Simulation summary

Compound	Symmetry	Case	Method	Remark	Result	experimental value
Tl2Au4S3	Pmmn	neutral S-on-Au antisite (site 1 of 2), 36-atom cell	SCAN0	-	calculated gap between filled and empty levels 1.424 eV; net spin moment of the cell 1 μB; largest spin moment on one atom 0.326 μB	-
8H-SiC	P63mc	In substituting for Si (site 3 of 4), 12.5% In	HSE06 hybrid DFT	-	calculated gap between filled and empty levels 0.000 eV	-
CuPtF6	P-1	-	HSE06 hybrid DFT	-	calculated gap between filled and empty levels 3.493 eV; largest spin moment on one atom 0.857 μB	-
La$_{3}$YSc$_{2}$O$_{9}$	Cm, monoclinic	N substitutional on O (site 3 of 9), 1 in 27	DSH	-	calculated gap between filled and empty levels 3.942 eV; net spin moment of the cell 1 μB; largest spin moment on one atom 0.764 μB	-
Sn$_{2}$As$_{2}$Se$_{5}$	P$\bar{3}$m1, trigonal	Br substitutional on Se (next to 3 As), 1 in 20	DFT-LDA	-	calculated gap between filled and empty levels 0.000 eV	-
In$_{4}$Ga$_{2}$P$_{5}$As	Pm, monoclinic	neutral In monovacancy (site 2 of 4), 24-atom cell	PBEsol+D3(BJ)	doubtful: the moment doesn't fit the electron count, so bands are partly filled on this k-mesh	calculated gap between filled and empty levels 0.000 eV	-
InGa2AlAs4	Pm	Ge substituting for Ga (site 2 of 2), 1 in 8	DFT (PBEsol)	-	calculated gap between filled and empty levels 0.000 eV	-
BaGaAl	P4/nmm, tetragonal	neutral Ga monovacancy, 24-atom cell	r2SCAN+SOC	-	calculated gap between filled and empty levels 0.000 eV	-
yttrium orthoaluminate perovskite	-	Pd substitutional on Al, 12.5% Pd	DD-PBE0	-	calculated gap between filled and empty levels 3.352 eV; net spin moment of the cell 1 μB; largest spin moment on one atom 0.619 μB	-
GeSi5N8	I-4	neutral N vacancy (next to 3 Si), 28-atom cell	GW (G0W0@r2SCAN)	-	calculated gap between filled and empty levels 1.342 eV	-
Ba$_{2}$TiSnO$_{6}$	Amm2, orthorhombic	neutral Cu interstitial defect, 30-atom cell	Hartree-Fock	-	calculated gap between filled and empty levels 10.69 eV	-
Ba$_{5}$Cr$_{5}$O$_{14}$	P$\bar{3}$m1, trigonal	-	HSE06 hybrid DFT	not the ground state	calculated gap between filled and empty levels 1.785 eV; largest spin moment on one atom 2.541 μB	ordered moment = 2.1 μB (5-layer polytype, for Cr, 5 K, neutron powder diffraction)
Ge4SSeTe2	R3m, rhombohedral	point defect Ge_S^0, supercell of 32 atoms	HSE06 hybrid DFT	-	calculated gap between filled and empty levels 0.000 eV	-
Ga$_{7}$N$_{3}$P$_{4}$	Cm, monoclinic	Si substitutional on Ga (site 4 of 7), 1 in 21	HSE06 hybrid DFT	-	calculated gap between filled and empty levels 0.000 eV	-
rock salt tin monoselenide	Fm$\bar{3}$m, cubic	P substitutional on Se, 1 in 16	HSE06 hybrid DFT	-	calculated gap between filled and empty levels 0.000 eV	-
rhombohedral indium monoselenide	-	Au substitutional on In (site 2 of 2), 25% Au	HSE06 hybrid DFT	-	calculated gap between filled and empty levels 0.000 eV; net spin moment of the cell 0.002 μB; largest spin moment on one atom 0.002 μB	-